First-principles data

Hf3Zr2C4N (space group R3m) was studied in rMS-RPBEl, where its calculated band gap equals 0.00 eV.

ScIn3C3 (space group P63/mmc) (with the lattice vectors of ScGa3C3) was studied in SCAN+rVV10, where its mean electron effective mass equals 0.62 electron masses.

BaCaTiSe4 (space group P21/m) was studied in PBEsol, where its volume equals 28.0 Å³ per atom.

Within PBE+U, RbK2CoF5 (space group P4/mbm) is found to have a formation energy of -2.72 eV per atom.

As measured, MgZn2O3 (alloy, P63mc) has a band gap of 3.99 eV (film, optical transmission). Within HSE06, MgZn2O3 (space group P-3m1) (-0.8% biaxial strain in the (0001) plane) is found to have a calculated smallest direct gap of 3.361 eV, an energy relative to the unstrained cell of 1.545 meV/atom and a mean in-plane stress, positive in tension of -3.031 GPa.

Within PBEsol, SrAg2SiTe4 (space group I222) is found to have a formation energy of -0.44 eV per atom.

Within HSE06, MgHg2Zn3Te6 (space group P3m1) (ε_biax = -2.4% in the (10-10) plane) is found to have a volume of 31.0 Å³ per atom.

Experiment gives PbSe (halite, Fm-3m) a band gap of 0.27 eV. Within HSE06, PbSe (space group P63mc) is found to have a calculated band gap of 0.38 eV.

Within r2SCAN, Co3PtPdNi7 (space group Fmmm) is found to have a volume of 11.5 Å³ per atom.

Rb2CaSe2O8 (space group R-3m) was studied in HSE06, where its lattice constant a equals 5.741 Å, its lattice constant c equals 21.84 Å, its density equals 3.970 g/cm³, its mean distance to the nearest neighbour equals 1.863 Å, its shortest distance from Ca to its first shell of neighbours equals 2.531 Å and its longest distance from Ca to its first shell of neighbours equals 2.531 Å.

C13H6Se12 (space group P-1) was studied in HSEsol, where its calculated band gap equals 1.07 eV.

Within evGW0@r2SCAN, CdGeTeO6 (space group P312) is found to have a calculated band gap of 4.59 eV.